Calculated properties

DFT (r2SCAN) predicts that rhombohedral Mg4NaSb3 in R-3m has a mh* (harmonic average over directions) of 0.332 m_0.
BLYP gives Zr2CSb in P63/mmc a mean atomic volume of 19.0 Å³ per atom.
DFT (r2SCAN) gives orthorhombic SnSr in Cmcm a theoretical density of 4.908 g/cc, an avg. NN distance rNN of 3.209 Å, a lattice constant a of 5.093 Å, a b of 12.06 Å, a unit cell dimension c of 4.546 Å and an average of the 2 shortest interatomic distances from the Sn site of 2.960 Å. When it is measured, the density is 5.02 g/cm³ (CrB type, X-ray diffraction) and a = 5.033, b = 12, c = 4.493 Å (diffraction, on the paper's own axes).
TM gives orthorhombic PtK2O2 in Cmc21 a computed minimum direct band gap of 1.994 eV.
DFT (PBEsol) gives monoclinic ordered MgScMo0.5W0.5O4 in C2/m (at 10 gigapascals) (remark: not the ground state) a maximum site-projected spin moment of 0.708 Bohr magnetons.
DFT (r2SCAN) predicts that trigonal ordered CdS0.625Te0.375 in P3m1 (remark: doubtful) has a lattice thermal conductivity parallel to c (300 K) of 2.072 W/m·K.
optB88-vdW predicts that trigonal RuInAgH6 in P312 has a computed minimum direct band gap of 1.444 eV.
r2SCAN+D3(BJ)-ATM predicts that monoclinic ordered LiIn0.5Al0.5Se0.5S1.5 in Cm has an excess enthalpy over a mechanical mixture of I-42m Li2InAlSe4 and I-42m Li2InAlS4 of 2.888 meV atom⁻¹.
hybrid DFT (HSE06) predicts that orthorhombic ZrSc3 in Cmmm (remark: doubtful: it includes the strain energy of another functional's geometry) has a formation energy from the elements of 0.08 eV per atom.
DFT (PBEsol) gives CdZn5STe2Se3 in Cm (remark: doubtful) a ⟨ε∞⟩ of 7.772 and a direction-averaged n(0) of 2.788.
MS1 gives tetragonal InNiPt2 in P4/mmm a formation energy from the elements of -0.34 eV per atom.
DFT (PBEsol) gives Mg6Ga3Si2Ge in C2 (remark: without LO-TO splitting) a maximum zone-center phonon frequency (no LO-TO splitting) of 329 cm-1.
SevenNet-0+D3(BJ) (machine-learned potential) predicts that HfZr3I8 in R3m has a mean atomic volume of 31.5 Å³ per atom.
DFT (LDA) predicts that rhombohedral ZrTlCsBr6 in R3 has a computed E_gap of 2.48 eV.
DFT (r2SCAN) predicts that SrMgAu2Zn2 in P-3m1 (remark: without LO-TO splitting) has a maximum zone-center phonon frequency (no LO-TO splitting) of 220 cm-1.
hybrid DFT (HSE06) gives hexagonal ZnTi4SiC2 in P-6m2 an electronic DOS in a window of about ±0.2 eV centered on the Fermi energy of 0.317 states/eV per atom.
HSEsol predicts that orthorhombic Al2ScN3 in Imm2 has a mean atomic volume of 11.5 Å³ per atom.
r2SCAN+D3(BJ) gives BiNO2F6 in Cmmm a CBM effective mass of 0.98 m_0.
DFT (PBEsol) gives Mg2Cu3Sb in R-3m a formation energy from the elements of -0.08 eV per atom.
RPA@r2SCAN predicts that tetragonal InNiSc2 in P4/mmm has a formation energy from the elements of -0.49 eV per atom.
MGGAC predicts that orthorhombic AgCs2As in Cmcm has a mh* (harmonic average over directions) of 1.497 m_0.
DFT (PBEsol) gives trigonal Hf2N2Se in P-3m1 a formation energy from the elements of -1.79 eV per atom.
r2SCAN+SOC predicts that tetragonal TiCuGe in I4/mmm has an electronic DOS in a window of about ±0.2 eV centered on the Fermi energy of 0.335 states/eV per atom.
DFT (LDA) gives tetragonal Al3PdSr in I4mm an electronic DOS in a window of about ±0.2 eV centered on the Fermi energy of 0.457 states/eV per atom.